DFT results

Compound & Space group & Case & experimental value & Theory & Remark & Result \\
\hline
PbSnSeTe & R3m & - & - & rev-vdW-DF2 & - & calculated maximum gap around the Fermi energy 0.302 eV; calculated energy of the lowest unoccupied state relative to the highest occupied state 0.302 eV \\
Pd2GeSi & Pmn21 & - & - & SevenNet-l3i5 (machine-learned potential) & - & V/N 16 Å^3/atom \\
rhombohedral elemental antimony & - & (11$\bar{2}$0) slab, 10.9 Å thick film & - & PBE & - & mean nearest-neighbour (NN) spacing 2.854 Å; film thickness (nucleus to nucleus) 8.439 Å; shortest nearest-neighbor distance 2.760 Å \\
Mg$_{2}$AsI & R3m & (11$\bar{2}$0) slab, 11.2 Å thick film & - & PBE & - & electron affinity 3.7 eV \\
α-cristobalite SiO2 & P41212 & (100) surface, 7.5 Å film & SiO2 (amorphous): ionisation energy = 9.4 eV & HSE06 & - & VBM depth below vacuum 9.3 eV \\
GeC$_{7}$ & P$\bar{4}$3m & - & - & GFN1-xTB (tight binding) & - & bulk modulus B$_{0}$ 383 GPa \\
TeSe & C2 & - & Se0.5Te0.5 (alloy, P3121): optical gap = 0.75 eV (approximate, nominal composition, optical absorption) & HSE06 & - & calculated band-gap energy 0.9 eV \\
NbPSe & Immm & (100) surface, 6.9 Å film & - & PBE & - & electronic DOS in a window of about ±0.2 eV centered on the Fermi energy 0.603 states/eV per atom \\
hcp Cu & P63/mmc & (0001) surface, 14.9 Å film & Cu (Fm-3m): mean surface energy = 1.75 J/m² (in ultra high vacuum or helium) & PBE & - & specific surface energy 1.2 J m-2 \\
(11-20) Hg3SSeTe surface & P3m1 & 4.5 Å film & - & HSE06 & - & calculated minimum vertical band gap 1.943 eV \\
cubic barium metastannate & - & - & shear modulus = 99.9 GPa (polycrystal, 95% dense, ultrasonic pulse-echo), Young's modulus = 244 GPa (ceramic, 298 K, 95% dense), Poisson's ratio = 0.22 (cubic, ceramic, 298 K, about 95% dense, derived from measured E and G) & r²SCAN+D3(BJ) & - & polycrystalline shear modulus in the Voigt-Reuss-Hill approximation 106.6 GPa; Hill-averaged Young's modulus 263.9 GPa; c$_{11}$ 311.0 GPa; c$_{12}$ 96.67 GPa; c$_{44}$ 106.2 GPa; VRH Poisson's ratio 0.238 \\
ordered RuP$_{0.5}$As$_{0.5}$ & Pmn2$_{1}$ & (100) slab, 9.6 Å thick film & - & PBE & doubtful: it includes the strain energy of another functional's geometry & specific surface energy 1.5 J m-2 \\
ZrSnS$_{2}$Se$_{2}$ & P3m1 & tin-site indium (InSn) (next to 6 S), 1 of 6 replaced & - & rev-vdW-DF2 & - & a-axis lattice constant 3.758 Å; lattice parameter c 23.42 Å; average nearest-neighbor distance at the 6-coordinate dopant site 2.646 Å; per-atom volume change ΔV/V$_{0}$ -1.513 % \\
AlSc$_{2}$N$_{3}$ & Immm & (001) slab, 4.6 Å thick film & - & revPBE & doubtful: it includes the strain energy of another functional's geometry & specific surface energy 2.9 J m-2 \\
MnCoO$_{2}$ & P$\bar{3}$m1 & - & - & PBEsol & - & net spin moment 1.1 μ_B/atom \\
ordered Zr$_{0.5}$Ti$_{0.5}$S$_{2}$ & P$\bar{3}$m1 & zirconium-site niobium (NbZr), 1 of 4 replaced & - & LDA & doubtful: it includes the strain energy of another functional's geometry & substitutional energy 1.3 eV \\
ordered In$_{0.25}$Ga$_{0.75}$Se & P2$_{1}$/m & - & - & PBEsol+D3(BJ) & - & conduction-band effective mass 0.10 m0 \\
Ga$_{4}$Al$_{4}$N$_{2}$As$_{5}$P & Cm & - & - & GFN1-xTB (tight binding) & - & bulk modulus B$_{0}$ 64 GPa \\
InAlPSb & P3m1 & (11-20) surface, 8.5 Å film & - & r2SCAN & doubtful: it includes the strain energy of another functional's geometry & specific surface energy 0.3 J m-2 \\
Pt3Se4Te2 & C2/m & (010) surface, 7.7 Å film & - & PBEsol & - & work function Φ 5.0 eV \\
Mg$_{5}$Al$_{2}$ & C2/m & - & - & PBE & - & formation enthalpy 0.0 eV/atom \\
Ga4Al2PN5 & C2 & - & - & PET-OMAD-S+D3(BJ) (machine-learned potential) & - & bulk modulus B$_{0}$ 165 GPa \\
Co$_{3}$Mn & Pm$\bar{3}$m & (111) slab, 7.9 Å thick film & - & PBEsol & doubtful & mean nearest-neighbour (NN) spacing 2.337 Å; film thickness (nucleus to nucleus) 5.856 Å; shortest nearest-neighbor distance 2.290 Å \\
Ga$_{2}$Al$_{2}$SiO$_{8}$ & C2/m & (001) slab, 22.3 Å thick film & - & MACE-MPA-0 (machine-learned potential) & - & specific surface energy 1.4 J m-2 \\
TiPtSTe$_{3}$ & Pm & tellurium-site bismuth (BiTe) (site 2 of 3), 1 of 12 replaced & - & PBE+D3(BJ) & - & a-axis lattice constant 5.894 Å; unit-cell parameter b 3.773 Å; lattice parameter c 6.300 Å; average nearest-neighbor distance at the 3-coordinate dopant site 2.848 Å; per-atom volume change ΔV/V$_{0}$ 0.186 % \\
CoNi2Si6 & Immm & (110) surface, 12.3 Å film & - & LDA & doubtful: it includes the strain energy of another functional's geometry & specific surface energy 1.5 J m-2 \\
WSeTe & P-3m1 & sheet, 3 layers & - & r²SCAN+D3(BJ) & - & cleavage energy E$_{cl}$ 0.5 J m-2 \\
ordered W$_{0.5}$Mo$_{0.5}$N & P6$_{3}$/mmc & tungsten-site manganese (MnW), 1 of 8 replaced & - & PET-OMat-S (machine-learned potential) & - & substitutional energy -0.4 eV \\
ScGaAlN$_{3}$ & P3m1 & (11$\bar{2}$0) slab, 7.6 Å thick film & - & PBE & - & electron affinity 3.2 eV \\
molybdenum monophosphide (MoP) & P$\bar{6}$m2 & (11$\bar{2}$0) slab, 6.5 Å thick film & - & PBE & - & mean nearest-neighbour (NN) spacing 2.411 Å; film thickness (nucleus to nucleus) 5.114 Å; shortest nearest-neighbor distance 2.376 Å \\
Ba$_{2}$PbTiO$_{6}$ & Fm$\bar{3}$m & neutral lead on the barium site (PbBa), 30-atom supercell, referenced to the pure elements & - & SevenNet-l3i5 (machine-learned potential) & - & defect formation energy 4.2 eV \\
MnCdPI & P3m1 & (11-20) surface, 3.9 Å film & - & PBE & - & specific surface energy 0.1 J m-2 \\